Calculated properties

TASK run on Ba5Se4Te (I4/m) finished: hole effective mass (harmonic mean over directions) = 0.579 m0
r²SCAN run on cubic thallium(I) arsenate (No. 218) finished: hole effective mass (harmonic mean over directions) = 0.717 m0
r²SCAN run on orthorhombic AgCNS (Pnnm) finished: hole effective mass (harmonic mean over directions) = 0.905 m0
HSE06+D3 run on monoclinic C6H5AsO3 (No. 11), pressurized to 1 GPa (remark: doubtful) finished: hole effective mass (harmonic mean over directions) = 2.667 m0
r2SCAN+rVV10 run on rhombohedral Mn2Cl2BrI (No. 160), -0.5% strain applied along the [0001] axis finished: hole effective mass (harmonic mean over directions) = 0.649 m0, maximum site-projected spin moment = 4.536 μ_B, energy relative to the unstrained structure = 0.096 meV atom⁻¹, applied uniaxial stress (σ > 0 for tension) = -0.127 GPa
MN15-L run on orthorhombic MgCd3S2Te2 (No. 25) (remark: doubtful) finished: hole effective mass (harmonic mean over directions) = 0.352 m0
mTASK run on hexagonal tungsten diselenide (No. 187) finished: hole effective mass (harmonic mean over directions) = 0.905 m0; vs observed: WSe2 (1H monolayer, P63/mmc): hole mass = 0.4 m_e (monolayer, doped, scanning SET compressibility)
r²SCAN run on Y6WS12 (R-3) finished: hole effective mass (harmonic mean over directions) = 0.648 m0
mBEEF run on trigonal Pt2Sn2TiS10 (No. 156) finished: hole effective mass (harmonic mean over directions) = 1.968 m0
r²SCAN run on orthorhombic ordered Cd0.75Hg0.25Te (No. 42) finished: hole effective mass (harmonic mean over directions) = 0.147 m0
rVV10 run on monoclinic C7H10O5 (No. 4), pressurized to 3 GPa (remark: doubtful) finished: hole effective mass (harmonic mean over directions) = 6.257 m0
r2SCAN+D3(BJ) run on triclinic C2BrNO (No. 2), using the C2ClNO cell parameters (remark: doubtful) finished: hole effective mass (harmonic mean over directions) = 2.982 m0
mBEEF run on orthorhombic SnCaS2 (No. 74) (remark: doubtful: the gap is so narrow that the bands may be inverted) finished: hole effective mass (harmonic mean over directions) = 0.035 m0
r2SCAN+D3(BJ) run on triclinic C9H11ClN2O (No. 2) (remark: doubtful) finished: hole effective mass (harmonic mean over directions) = 1.830 m0
rev-vdW-DF2 run on rhombohedral La2GeCl2 (No. 166), biaxial ε∥ = +2.4%, (0001) plane (remark: doubtful: two programs disagree under rev-vdW-DF2) finished: hole effective mass (harmonic mean over directions) = 0.798 m0
HSE run on tetragonal W2CdSrO8 (No. 82) (remark: doubtful) finished: hole effective mass (harmonic mean over directions) = 2.361 m0